Calculated properties

CdBe2S2Se [R3m, #160]; PET-OMAD-S (machine-learned potential); ΔE_f -0.73 eV/atom
Na4BaAs2 [R-3m, #166]; DFT (PBEsol); average volume per atom 26.6 Å³/atom
Pt3Se [Cmcm, #63], pressurized to 8 GPa; r2SCAN meta-GGA; mean density of states in a window of roughly ±0.2 eV centred on E_F 0.629 states/eV per atom
HfSHCl [R3m, #160]; HSE06+D3(BJ); calculated band gap 3.24 eV
Rb2CuNiF6 [Fm-3m, #225]; SevenNet-0 (machine-learned potential); average volume per atom 14.2 Å³/atom
HfMo3N4 [C2/m, #12]; PET-OMAD-S (machine-learned potential); frequency of the lowest Γ-point optical mode (negative values denote imaginary frequencies) 129.9 cm^-1
In8Ge3 [C2/m, #12], +1.2% (001) biaxial strain; DFT (PBEsol); lattice parameter along the a axis 10.01 Å; cell length b 4.765 Å; length of lattice vector c 11.42 Å; D_calc 7.191 g/cm^3; mean NN distance 3.072 Å; shortest In nearest-neighbour distance 3.108 Å
Nb3CrAl2Si2 [P3m1, #156]; DFT-LDA (remark: doubtful: it includes the strain energy of another functional's geometry); ΔE_f -0.04 eV/atom
gallium niobate [C2/m, #12]; r2SCAN meta-GGA; average volume per atom 12.5 Å³/atom; vs experiment: GaNbO4 (C2): volume = 12.59 Å³/atom (diffraction)
Sn2GeS6 [R-3], at 4 GPa; r2SCAN+rVV10; average volume per atom 20.0 Å³/atom
Nb4Se3S5 [P3m1, #156]; r2SCAN+D3(BJ); average volume per atom 20.3 Å³/atom
MoH3F3 [R3m], at 8 GPa; GW (G0W0 from PBE); calculated band gap 4.71 eV
WCu3Al2 [P63/mmc, #194]; HSE06 hybrid DFT; mean density of states in a window of roughly ±0.4 eV centred on E_F 0.287 states/eV per atom
copper germanium selenide [Cm, #8]; r2SCAN meta-GGA; average volume per atom 21.8 Å³/atom; vs experiment: Cu2GeSe3 (Cc): volume = 21.48 Å³/atom (293 K, diffraction)
HfZr5C6 [C2/m, #12]; DFT (PBEsol); ΔE_f -0.95 eV/atom
1T-titanium ditelluride [P-3m1, #164], -2% (11-20) biaxial strain; r2SCAN+D3(BJ); average volume per atom 26.2 Å³/atom; vs experiment: unstrained TiTe2 (P-3m1): volume = 26.76 Å³/atom (diffraction)
HfTiN2O [I4mm, #107]; DFT-LDA; hole conductivity effective mass (directional harmonic mean) 0.541 m_0
BaLaCuS2Se [Cmcm], +3% biaxial strain in the (100) plane, other dimensions held; r2SCAN meta-GGA; mean NN distance 2.623 Å; shortest La nearest-neighbour distance 2.904 Å; distance from lanthanum to the furthest atom in its first coordination sphere 3.068 Å
SiGe [P-4m2, #115]; r2SCAN meta-GGA; Debye characteristic temperature from elastic data 474.4 K
VMnCo6 [P-6m2, #187]; rVV10; average volume per atom 10.8 Å³/atom
beta-ditantalum nitride; r2SCAN+SOC; mean density of states in a window of roughly ±0.2 eV centred on E_F 0.330 states/eV per atom
MgPt2Ga [Fm-3m, #225]; HSE06 hybrid DFT; calculated band gap 0.00 eV
RuWO4 [Cmmm, #65]; BEEF-vdW; ΔE_f -1.52 eV/atom
VCo2Ga [Pm-3m, #221]; r2SCAN meta-GGA (remark: doubtful: it includes the strain energy of another functional's geometry); ΔE_f -0.25 eV/atom; vs experiment: VCo2Ga (Fm-3m): formation enthalpy = -113.6 kJ/mol (powder, 298 K, high-temperature direct synthesis calorimetry)
Pb3HgZnS5 [R3m, #160]; HSE06 hybrid DFT; D_calc 5.834 g/cm^3; mean NN distance 2.596 Å; lattice parameter along the a axis 4.073 Å; length of lattice vector c 62.27 Å; average distance from the Pb site to its 4 nearest neighbors 2.883 Å
Ag7Cu [Fmmm, #69]; DFT (PBEsol); lattice parameter along the a axis 5.669 Å; cell length b 8.036 Å; length of lattice vector c 11.27 Å; D_calc 10.59 g/cm^3; mean NN distance 2.771 Å
Ag5Ni3 [P2/m]; N12; ΔE_f 0.15 eV/atom
Mg4PtCu3 [P4/mmm, #123]; r2SCAN meta-GGA; compression modulus 89 GPa
SrMnCl4 [P2/m, #10]; HSE06+BSE; E_b (lowest direct exciton) 1.054 eV; E_X (lowest bright state) 4.793 eV; index of refraction at 589 nm (excitons included) 1.764
Hf4VS8Te2 [P3m1, #156]; PBEsol+DMFT; largest long-lived d-shell local moment in the paramagnetic state 1.509 μB; max. instantaneous d moment 2.254 μB; quasiparticle mass renormalisation 2.655
HoCoC [P42/mmc]; rMS-RPBEl; calculated band gap 0.00 eV
ZrNiGe [Pnma]; r2SCAN meta-GGA; distance from zirconium to the furthest atom in its first coordination sphere 3.492 Å